Task: estimate the GW (G0W0 from r2SCAN) result for Na substituting for Li in layered LiRhO2 (space group R-3m) (1 in 13).
Answer: calculated widest gap near the Fermi level 2.981 eV and calculated gap between filled and empty levels 2.981 eV

Q: What does PBEsol give for a sulfur dopant on an oxygen site (2-fold site) in ordered Rb₁.₅Na₀.₅WO₄ (space group P-3m1) (substitution level 1/24)?
A: The calculated widest gap near the Fermi level is 4.087 eV and the calculated gap between filled and empty levels is 4.087 eV.

Task: estimate the B3PW91 result for Ca₄AsS₂Cl (space group I4/mmm).
Answer: calculated widest gap near the Fermi level 2.625 eV and calculated gap between filled and empty levels 2.625 eV

Task: estimate the HSE06 result for a neutral Al-on-Mg antisite (site 3 of 3) in Mg3Al2GeO8 (space group Cm) (28-atom cell).
Answer: calculated widest gap near the Fermi level 3.842 eV and calculated gap between filled and empty levels 0.000 eV

Q: What does r2SCAN+D3(BJ) give for a neutral missing zinc atom in ordered LiMg₀.₅Zn₀.₅N (space group R3m) (24-atom supercell)?
A: The calculated widest gap near the Fermi level is 2.393 eV and the calculated gap between filled and empty levels is 0.000 eV.

Measurements on undoped SiO2 (amorphous, fused silica) find a band gap of 9.0 eV (298 K).
Task: estimate the DD-r2SCANH result for a hydrogen dopant on an oxygen site (site 1 of 2) in silica (space group P6₃22) (substitution level 1/24) (remark: doubtful).
Answer: calculated widest gap near the Fermi level 5.241 eV

Q: What does LDA give for a neutral aluminum-on-gallium antisite in GaAl₅As₅Sb (space group P3m1) (48-atom supercell)?
A: The calculated widest gap near the Fermi level is 0.226 eV and the calculated gap between filled and empty levels is 0.226 eV.

Task: estimate the SOGGA11-X result for a neutral missing lead atom (site 1 of 6) in Pb₆SnSe₄Te₃ (space group Cm) (42-atom supercell).
Answer: calculated widest gap near the Fermi level 1.075 eV

Q: What does PBEsol give for a magnesium dopant on a niobium site in rhombohedral potassium niobate (with 14.3% magnesium)?
A: The calculated widest gap near the Fermi level is 2.378 eV and the calculated gap between filled and empty levels is 0.000 eV.

Q: What does HSE06 give for a neutral phosphorus-on-gallium antisite (site 2 of 3) in Ga₅AlP₆ (space group P-4m2) (48-atom supercell)?
A: The calculated widest gap near the Fermi level is 0.915 eV and the calculated gap between filled and empty levels is 0.000 eV.

As measured, undoped ScVO4 (I41/amd) has an optical gap of 3.49 eV (77 K, lowest band of the luminescence excitation spectrum).
Task: estimate the HSE06 result for a gold dopant on a scandium site in zircon-type scandium vanadate (substitution level 1/6).
Answer: calculated widest gap near the Fermi level 2.460 eV and calculated gap between filled and empty levels 2.460 eV

Q: What does HSE06 give for a barium dopant on a cesium site in CsCl₂ (space group I4/mmm) (substitution level 1/10)?
A: The calculated widest gap near the Fermi level is 2.307 eV, the calculated gap between filled and empty levels is 2.307 eV, the net spin moment of the cell is 1 μB and the largest spin moment on one atom is 0.456 μB.

Task: estimate the HSE06 result for Si substituting for P in In2Ga2PAs3 (space group C2) (1 in 4).
Answer: calculated widest gap near the Fermi level 0.820 eV and calculated gap between filled and empty levels 0.000 eV

Measurements on undoped Bi2Te2S (R-3m) find a band gap of 0.22 eV (polycrystal, from the Seebeck coefficient against temperature).
Q: What does PBEsol give for a neutral missing sulfur atom in Bi₂Te₂S (space group P-1) (30-atom supercell)?
A: The calculated widest gap near the Fermi level is 0.380 eV and the calculated gap between filled and empty levels is 0.000 eV.

In the lab, Sc2Se3 (Fddd) shows a band gap of 2.13 eV.
Task: estimate the LDA result for Sc2Se3 (space group P-31c).
Answer: calculated widest gap near the Fermi level 0.799 eV and calculated gap between filled and empty levels 0.799 eV

Task: estimate the TM result for Sn substituting for Pb in MgPbF6 (space group R-3) (1 in 4).
Answer: calculated widest gap near the Fermi level 3.715 eV and calculated gap between filled and empty levels 3.715 eV